How well do first-principles methods describe Ba3Co10O17 (R-3m)?

Volume
- calculated, r2SCAN+rVV10: 10.87 Å³/atom
- calculated, DFT-r2SCAN: 11.06 Å³/atom
- calculated, r2SCAN+U: 11.12 Å³/atom
- measured: 11.20 Å³/atom (296 K, diffraction)